DFT-r2SCAN predicts that the (11-20) surface of cesium lutetium sulfide (CsLuS2) in No. 166 (7.9 Å slab) has an IP of 4.41 eV.
DFT-r2SCAN gives wurtzite zinc sulphide in No. 186 a theoretical largest eigenvalue gap in the neighborhood of the Fermi level of 2.777 eV and a theoretical HOMO-LUMO gap of 2.777 eV. Measurements on it find a band gap of 3.91 eV (2H, 2 K, gap at Gamma).
DFT-r2SCAN predicts that a neutral Cd-on-Te antisite in PbCdTe2 in R-3m (28-atom cell) has a DOS near EF (about ±0.4 eV) of 0.226 states/eV per atom.
DFT-PBEsol predicts that the (001) surface of intermetallic WAl12 in No. 204 (7.5 Å slab) has a surface energy σ of 1.31 J m⁻².
DFT (LDA) predicts that indium monotelluride (InTe) in No. 160 has a volume per atom of 34.2 A^3/atom. As measured, InTe (Fm-3m) has a volume of 29.22 Å³/atom (diffraction).
r2SCAN+D3(BJ) predicts that a 2D sheet of HfTiSe2Te2 in No. 6 (1-layer) has a ΔHf of -1.07 eV/atom.
PET-MAD-S 1.6 (machine-learned potential) gives the (11-20) surface of WSiC2 in R3m (6.2 Å film) a surface energy σ of 2.38 J m⁻².
DFT-PBE predicts that the Pb_In defect in CuPt-ordered In0.5Al0.5P in No. 160 (1/7 substitution) has a unit-cell parameter a of 4.057 angstrom, a c of 20.11 angstrom, an average distance from the dopant site to its 4 nearest neighbors of 2.696 angstrom and a per-atom volume change ΔV/V0 of 1.514 %.
PET-OMat-S (machine-learned potential) predicts that the Va_Cu^0 defect in intermetallic Hf2CoCu in No. 123 (32-atom simulation cell, with respect to the elemental phases) has a ΔEf of 0.85 eV.
DFT-PBE gives the Se_C defect in TaWCN in No. 25 (1/8 substitution) a DOS near EF (about ±0.4 eV) of 0.135 states/eV per atom.
PET-OMAD-S (machine-learned potential) predicts that Ga3As2Sb in No. 44 has a ΔHf of -0.24 eV/atom.
DFT (LDA) predicts that the Va_Si^0 defect in stishovite (silicon dioxide) (supercell size: 24 atoms) (remark: doubtful: the moment doesn't fit the electron count, so bands are partly filled on this k-mesh) has a cell spin magnetic moment of 2.956 μ_B and a largest single-site spin moment (m_max) of 0.423 μ_B.
PET-OMat-S (machine-learned potential) predicts that the (110) surface of titanium tin selenide (TiSnSe4) in No. 74 (5.3 Å slab) has a surface energy σ of 0.19 J m⁻².
DFT-PBE predicts that Sn substituting for Si in NiSi2 in Fm-3m (1 in 16) has a DOS near EF (about ±0.4 eV) of 0.305 states/eV per atom.
DFT-PBEsol predicts that the (11-20) surface of NiCuAl3 in P3m1 (8.1 Å film) has a DOS near EF (about ±0.2 eV) of 0.326 states/eV per atom.
DFT (LDA) gives Sn substituting for Al in In2GaAlP4 in P3m1 (1 in 4) (remark: doubtful: it includes the strain energy of another functional's geometry) a substitution energy E_sub of 1.68 eV.
DFT-PBE predicts that CrMoCN in No. 156 (remark: doubtful) has a lowest optical phonon frequency at Γ (imaginary shown as negative) of 221.2 cm-1.
EAM (force field) gives intermetallic CoPt2Al2 in No. 44 a volume per atom of 14.5 A^3/atom.
PBE+D3(BJ) gives ordered PtS0.5Se1.5 in No. 156 a unit-cell parameter a of 3.725 angstrom and a c of 9.544 angstrom.
DFT-PBEsol gives gold gallium antimonide (Au3Ga3Sb2) in No. 25 a DOS near EF (about ±0.4 eV) of 0.376 states/eV per atom.
DFT-PBE gives a neutral Mg-on-Cd antisite in Mg2CdZnO4 in Cm (32-atom cell) a theoretical largest eigenvalue gap in the neighborhood of the Fermi level of 1.321 eV and a theoretical HOMO-LUMO gap of 1.321 eV.
PET-MAD-S 1.6 (machine-learned potential) predicts that titanium hafnium niobium carbide (TiHfNbC3) in No. 156 has a ΔHf of -0.97 eV/atom.
LAK gives W2MoSiGe5 in No. 5 a theoretical energy gap of 0.00 eV.
rev-vdW-DF2 predicts that the (0001) surface of Ir2ZnSi2 in P-3m1 (5.5 Å film) has a work function of 5.26 eV.